Calculated properties

compound  symmetry  case  experiment  method  remark  result
KBiNb2O6  Pmm2  -  -  MACE-MPA-0 (machine-learned potential)  -  shear modulus (VRH average) 53.74 GPa; E_VRH 139.4 GPa; νH 0.297; longitudinal wave velocity of the polycrystalline aggregate 5.422 km/s; isotropic aggregate VS 2.914 km/s; Debye temperature ΘD from the average sound velocity 402.9 K
coesite (SiO2)  C2/c  -3% biaxial strain in the (001) plane  unstrained SiO2 (P42/mnm): highest zone-centre phonon = 966.2 cm⁻¹ (Raman)  non-SCC DFTB (tight binding)  without LO-TO splitting  maximum zone-center phonon frequency (no LO-TO splitting) 1314 cm-1
VMnSb2Br2  Pm  -  -  MS2  -  net magnetization 0.7 Bohr magnetons per atom
MoWTa2S8  Pmm2  -  -  PBE+D3(BJ)  -  DOS within ~0.4 eV of EF 0.415 states/eV per atom
beta-Sn3N4  P63/m  -  Sn3N4 (γ, spinel, Fd-3m): density = 7.42 g/cm³  GGA-PBEsol  -  a-axis length 8.831 Å; lattice parameter c 3.436 Å; density 5.898 g/cc; average nearest-neighbor distance ⟨dNN⟩ 2.030 Å; shortest Sn–X distance (X in the first shell) 2.025 Å; first-shell Sn bond distance (max.) 2.063 Å
NbPb2YO6  P4/mmm  -  -  GGA-PBEsol  doubtful  electron effective mass m* 0.47 m_0
hexagonal close-packed Zn  -  +2% strain applied along the [0001] axis  unstrained Zn (P63/mmc): volume = 15.21 Å³/atom (diffraction)  GGA-PBEsol  -  atomic volume 15 Å³ per atom
Fe3S4  F-43m  -  Fe3S4 (greigite, Fd-3m): density = 4.079 g/cm³ (calculated from X-ray cell)  GGA-PBEsol  -  density 4.985 g/cc; average nearest-neighbor distance ⟨dNN⟩ 2.101 Å; a-axis length 9.238 Å; ⟨d⟩ from the S site to its 4 NNs 2.230 Å
Hf4CN3  Pmmm  -  -  rSCAN  doubtful: it includes the strain energy of another functional's geometry  formation energy from the elements -1.9 eV atom⁻¹
MnZr2Na2F14  C2/m  -  -  r²SCAN  -  largest local magnetic moment (spin contribution) 3.270 μB
Al2Mn3La3C2  P-4m2  pressure: 8 GPa  -  GGA-PBEsol  -  atomic volume 17 Å³ per atom
GeAl2SnO6  R3  -  -  GGA-PBEsol  -  directionally averaged hole effective mass (harmonic mean) 1.843 m_0
ZnSiO3  R32  +1.2% strain applied along the [0001] axis  -  LDA  doubtful  directionally averaged hole effective mass (harmonic mean) 1.254 m_0
Ge5Si  P-3m1  -  -  PW91  -  second-order elastic constant C44 41.44 GPa; νH 0.204; empirically estimated Vickers hardness 6.859 GPa; longitudinal wave velocity of the polycrystalline aggregate 5.142 km/s; isotropic aggregate VS 3.137 km/s; Debye temperature ΘD from the average sound velocity 360.3 K
SiSn  P3m1  -  -  GW (G0W0@PBE)  -  calculated direct gap Eg,dir 0.908 eV
NbHfCN  P3m1  in the unit cell of VNbCN  -  GGA-PBE  -  average nearest-neighbor distance ⟨dNN⟩ 2.137 Å; ⟨d⟩ from the Hf site to its 6 NNs 2.174 Å
Sr3CaSi8  R32  -  -  GGA-PBEsol  -  formation energy from the elements -0.5 eV atom⁻¹
AlB3N3As  P3m1  pressure: 4 GPa  -  r²SCAN+D3(BJ)  -  atomic volume 10 Å³ per atom
MnSe  R-3m  (0001)-plane biaxial strain: +0.75%  -  AM05+U  -  net magnetization 0.0 Bohr magnetons per atom
L10 PdFe  -  ferromagnetic (100) sheets with alternating magnetization  -  GGA-PBEsol  -  atomic volume 13 Å³ per atom
AgBiSeTe  R3m  -  -  RPBE  doubtful: it includes the strain energy of another functional's geometry  formation energy from the elements -0.1 eV atom⁻¹
rutile-type WO2  -  -  WO2 (monoclinic, P21/c): formation enthalpy = -589.5 kJ/mol (298 K)  GGA-PBEsol  -  formation energy from the elements -2.0 eV atom⁻¹
Ba2SnTiO6  Fm-3m  -  -  PET-OMAD-S (machine-learned potential)  -  atomic volume 13 Å³ per atom
NbLaSr2O6  P4/mmm  -  -  r²SCAN  -  density 5.181 g/cc; average nearest-neighbor distance ⟨dNN⟩ 2.257 Å; a-axis length 4.325 Å; lattice parameter c 8.622 Å; ⟨d⟩ from the La site to its 6 NNs 2.249 Å
TiSiO4  Cmmm  -  -  AM05  -  calculated VBM–CBM gap 1.0 eV
LiNa2F3  P-3m1  (0001)-plane biaxial strain: -1%  -  PBEsol+D3(BJ)  -  E(ε) − E(0) 0.678 meV atom⁻¹; mean in-plane stress σ∥ (positive = tensile) -1.077 GPa
Re2AuNaO8  I-4  -  -  revPBE  doubtful: it includes the strain energy of another functional's geometry  formation energy from the elements -1.2 eV atom⁻¹
SnAu  P3m1  -  -  revTPSS  -  DOS within ~0.4 eV of EF 0.401 states/eV per atom
VTaO5  Pmn21  (010)-plane biaxial strain: -0.8%  -  WC  -  E(ε) − E(0) 1.910 meV atom⁻¹; mean in-plane stress σ∥ (positive = tensile) -3.058 GPa
AuAl2  I4/mcm  (110)-plane biaxial strain: +1.5%  unstrained AuAl2 (Fm-3m): volume = 18.00 Å³/atom (diffraction)  PET-OMAD-S (machine-learned potential)  -  atomic volume 17 Å³ per atom
Ga2AlP3  P3m1  -1.2% biaxial strain in the (0001) plane  -  MACE-MPA-0+D3(BJ) (machine-learned potential)  without LO-TO splitting  maximum zone-center phonon frequency (no LO-TO splitting) 453 cm-1
ScP2S4I  P4/mmm  -  -  PET-MAD-S 1.6 (machine-learned potential)  -  atomic volume 25 Å³ per atom